{"formula": "Sr3Sc2O6", "sg": "I4/mmm, #139", "xc": "r2SCAN meta-GGA", "shear modulus μ [GPa]": 55, "tensile modulus [GPa]": 141}
{"formula": "Al4TiO8", "sg": "C2/m, #12", "case": "temperature: 300, mass of: Ti, mass: 12.0", "xc": "Boltzmann equation in r2SCAN, with Ti's mass set to 12", "directionally averaged κL at 300 K from the r2SCAN phonon BTE with one element's mass altered [W/m·K]": 23.68, "maximum directional κL at 300 K from the r2SCAN phonon Boltzmann transport equation with one element's mass modified [W/m·K]": 37.74, "smallest principal component of the lattice thermal conductivity tensor at 300 K from the Boltzmann transport equation with r²SCAN and a modified mass for one element [W/m·K]": 14.75, "ratio of κph along the most conductive direction to that along the least conductive at 300 K with one element assigned a different mass (Boltzmann transport, r²SCAN meta-GGA)": 2.56, "direction-averaged κL at 300 K without isotope scattering (r2SCAN phonon BTE, modified atomic mass for one element) [W/m·K]": 23.72, "r²SCAN BTE mode-averaged phonon linewidth normalized by frequency at 300 K with mass substitution on one element [%]": 1.20}
{"formula": "V2C", "sg": "P-3m1, #164", "xc": "r2SCAN meta-GGA", "phonon-limited resistivity at 300 K along the most conductive direction (r2SCAN, with any spin-orbit correction) [μΩ·cm]": 21.23}
{"formula": "ZrVF6", "sg": "Fm-3m, #225", "case": "temperature: 300", "xc": "Boltzmann equation in the hybrid HSE06", "remark": "without scattering by spins", "HSE06-BTE ⟨κl⟩ at 300 K [W/m·K]": 4.91, "lattice thermal conductivity along the least conductive direction at 300 K (BTE, HSE06) [W/m·K]": 4.91, "max/min LTC anisotropy at 300 K (DFT-HSE06 + BTE)": 1.00}
{"formula": "ZrSb", "sg": "Cmcm, #63", "xc": "r2SCAN meta-GGA", "remark": "the magnetic order is undecided", "total magnetic moment per atom [μB per atom]": 0.06}
{"formula": "Ra4Bi2O", "sg": "I4mm, #107", "xc": "r2SCAN+rVV10", "calculated density [g/cc]": 7.84, "energy above the convex hull of competing phases [meV per atom]": -64, "atomization energy per atom [eV per atom]": 3.66}
{"formula": "NbSn2", "sg": "Fddd", "xc": "DFT (PBEsol)", "logarithmically averaged phonon energy ħω_log [meV]": 10.5, "London penetration depth λL in the clean limit [nm]": 79, "coherence length ξ of the defect-free superconductor [nm]": 151, "spread of SC gap Δ(k) over the FS [%]": 85, "product λ⟨ω²⟩ of EPC constant and mean square phonon frequency [meV²]": 122}
{"formula": "α-LiGaO2", "sg": "R-3m", "xc": "HSE06 hybrid DFT", "calculated direct gap Eg^dir [eV]": 6.15, "calculated SOC-corrected band gap [eV]": 5.95, "calculated density [g/cc]": 5.13, "energy above the convex hull of competing phases [meV per atom]": 62, "expt.": "LiGaO2 (Pna21): band gap = 5.6 eV (powder, optical band gap); LiGaO2 (orthorhombic, Pna21): band gap = 5.6 eV; LiGaO2 (orthorhombic, point group mm2, Pna21): density = 4.187 g/cm³ (single crystal)"}